According to MN12-SX, hcp iron (remark: doubtful: the differences between the cells may be largely numerical noise or rounding) has a DOS near EF (about ±0.2 eV) of 0.721 states/eV per atom and an average Fermi velocity of 6.341 10⁵ m/s.
At the OFR2 level, orthorhombic chrome carbide (at p = 4.5 GPa) shows a DOS near EF (about ±0.4 eV) of 0.680 states/eV per atom.
At the PET-OMat-S (machine-learned potential) level, Ti6Co5Ir (Immm, #71) (+1% uniaxial strain parallel to [010]) shows an E_strain of 0.626 meV atom⁻¹ and a tension-positive uniaxial stress of 1.458 GPa.
At the GGA-PBEsol level, KAuCdTe2 (P2/c, #13) shows a mean atomic volume of 33.4 Å³/atom.
According to SevenNet-l3i5 (machine-learned potential), Mn2O3 (manganese(III) oxide) (R-3, #148) (biaxially strained by -3% in the (0001) plane) (remark: doubtful; without LO-TO splitting) has a maximum zone-center phonon frequency (no LO-TO splitting) of 604 cm⁻¹.
At the r²SCAN level, UAl2 (Fd-3m) (remark: doubtful) shows a mean atomic volume of 19.1 Å³/atom.
At the optB86b-vdW level, rhombohedral chromium(III) selenide (R-3, #148) (biaxially strained by -3% in the (0001) plane) shows a DOS near EF (about ±0.2 eV) of 0.272 states/eV per atom, a spin polarization around the Fermi energy of 47.87 % and a maximum site-projected spin moment of 2.985 μB. In the lab, unstrained Cr2Se3 (R-3) shows an ordered moment of 2.6 μB (for Cr, 6.5 K, quoted from the magnetic structure study of Adachi et al.).
At the r²SCAN level, Hf2Nb2WC5 (R-3m, #166) shows a mean atomic volume of 11.5 Å³/atom.
At the HSE06 level, Mn2CrGeS6 (R3, #146) shows a DOS near EF (about ±0.2 eV) of 0.315 states/eV per atom, a spin polarization around the Fermi energy of 16.32 % and a maximum site-projected spin moment of 4.162 μB.
At the r²SCAN level, TiCo (Pnma, #62) shows a mean atomic volume of 13.0 Å³/atom.
According to r²SCAN, MgCo6GaC2 (Fm-3m, #225) has a DOS near EF (about ±0.2 eV) of 0.472 states/eV per atom, a spin polarization around the Fermi energy of 25.39 % and a maximum site-projected spin moment of 0.965 μB.
According to LAK, Ta3CoNi2Si3 (P3m1, #156) (remark: doubtful: the average over energy may be far from the value at the Fermi level itself, and can even change the other way) has a DOS near EF (about ±0.2 eV) of 0.412 states/eV per atom.
At the GGA-PBEsol level, VCo4Ga3 (Cmcm) shows a DOS near EF (about ±0.4 eV) of 0.747 states/eV per atom, a spin polarization around the Fermi energy of 29.10 %, a maximum site-projected spin moment of 0.547 μB and an energy relative to the I4/mmm ordering of 21.48 meV atom⁻¹.
At the GGA-PBEsol level, HgBiAsSe (R3m, #160) (in the HgInAsSe lattice) shows a DOS near EF (about ±0.2 eV) of 0.228 states/eV per atom and an average Fermi velocity of 3.313 10⁵ m/s.
At the HSE06 level, KTaO3 (Pm-3m) (+1% biaxial strain in the (110) plane) shows a mean atomic volume of 12.9 Å³/atom. In experiments on unstrained KTaO3 (Pm-3m), the volume is 12.69 Å³/atom (298 K, diffraction).
According to HSE06+D3(BJ), C3H6N8O6 (P-1) (at 1 GPa) has a mean atomic volume of 9.5 Å³/atom. In experiments on C3H6N8O6 (P-1) at ambient pressure, the volume is 10.13 Å³/atom (298 K, diffraction).